Computed values

## Pb$_4$Sn$_2$S$_4$TeSe (Amm2, No. 38), +1% biaxial strain in the (001) plane
SevenNet-0 (machine-learned potential) results
mean atomic volume: 29.6 Å³/atom

## CuRh$_2$Se$_4$ (Fd$\bar{3}$m, No. 227), -0.8% biaxial strain in the (001) plane
GGA-PBEsol results
mean atomic volume: 19.0 Å³/atom

## α-AlAsO$_4$
GGA-PBEsol results
mean atomic volume: 13.9 Å³/atom
lab value: volume = 13.61 Å³/atom (173 K, diffraction)

## chalcopyrite MgSiP$_2$
GGA-PBE results
mean atomic volume: 21.4 Å³/atom
lab value: volume = 20.65 Å³/atom (diffraction)

## α-Ga$_2$O$_3$, at 1.5 GPa
GFN1-xTB (tight binding) results
mean atomic volume: 10.3 Å³/atom
lab value: Ga2O3 (C2/m) at ambient pressure: volume = 10.44 Å³/atom (273 K, diffraction)

## LuYO$_3$ (P3m1, No. 156), -1% uniaxial strain along [11-20]
PET-OMat-S (machine-learned potential) results
mean atomic volume: 13.2 Å³/atom

## CoPd (R$\bar{3}$m, No. 166)
GGA-PBEsol results
mean atomic volume: 12.8 Å³/atom

## Nb$_2$S$_3$Se (P3m1, No. 156)
GFN1-xTB (tight binding) results
mean atomic volume: 16.5 Å³/atom

## V4AlTe8 (F-43m)
GGA-PBE results
mean atomic volume: 25.7 Å³/atom

## ZrTaC$_2$ (Pmm2, No. 25)
GGA-PBE results
mean atomic volume: 12.6 Å³/atom

## RuAl$_2$ (I4/mmm, No. 139)
GGA-PBE results
mean atomic volume: 14.1 Å³/atom

## TiSi$_2$O$_6$ (C222, No. 21), P2 order with 33% unlike pairs
SevenNet-l3i5 (machine-learned potential) results
mean atomic volume: 15.8 Å³/atom